Simulation summary

- Co2InFeO5 (P63/mmc): PBE+U average volume per atom 12 Å3/atom
- Au (Im-3m): EAM (force field) average volume per atom 17 Å3/atom [lab value: Au (Fm-3m): volume 16.96 Å³/atom (diffraction)]